In experiments on TiO2 (anatase, I41/amd), the band gap is 3.2 eV. With PBE0, we obtain for ramsdellite TiO2 [Pnma] a calculated widest gap near the Fermi level of 4.899 eV and a calculated gap between filled and empty levels of 4.899 eV.